DFT results

* YGaCO (R-3m): SevenNet-l3i5+D3(BJ) (machine-learned potential) (remark: without LO-TO splitting) highest-frequency Γ mode without LO–TO splitting 603 1/cm
* Cs2ZnO2 (I4/mmm): PET-OMat-S (machine-learned potential) (remark: without LO-TO splitting) highest-frequency Γ mode without LO–TO splitting 724 1/cm
* CaAl2SiSn (P3m1): DFT (PBEsol) (remark: without LO-TO splitting) highest-frequency Γ mode without LO–TO splitting 333 1/cm
* Fe2Pt3Co (C2/m): r2SCAN meta-GGA (remark: without LO-TO splitting) highest-frequency Γ mode without LO–TO splitting 246 1/cm
* K2NaInF6 (I4/m): HSE06 hybrid DFT (remark: without LO-TO splitting) highest-frequency Γ mode without LO–TO splitting 507 1/cm
* ZrTi2S3Se3 (P3m1): r2SCAN+D3(BJ) (remark: without LO-TO splitting) highest-frequency Γ mode without LO–TO splitting 357 1/cm
* LiNbO3-type MgTiO3 (R3c): r2SCAN meta-GGA (remark: without LO-TO splitting) highest-frequency Γ mode without LO–TO splitting 793 1/cm [experimental value: MgTiO3 (R-3): highest zone-centre phonon = 714 cm⁻¹ (powder, 293 K, Raman spectroscopy)]
* Ba2V3O9 (P21): SevenNet-0 (machine-learned potential) (remark: without LO-TO splitting) highest-frequency Γ mode without LO–TO splitting 871 1/cm
* L12 AuPd3: AM05 (remark: without LO-TO splitting) highest-frequency Γ mode without LO–TO splitting 211 1/cm
* NbSiSb (P4/nmm): HSE06 hybrid DFT (remark: without LO-TO splitting) highest-frequency Γ mode without LO–TO splitting 390 1/cm
* Al2In2PAsSb2 (Fmm2), -1% uniaxial strain along [100]: HSEsol (remark: without LO-TO splitting) highest-frequency Γ mode without LO–TO splitting 383 1/cm
* CoNi3Cu2Sn2 (Fmmm), at 3 GPa: DFT (PBEsol) (remark: without LO-TO splitting) highest-frequency Γ mode without LO–TO splitting 280 1/cm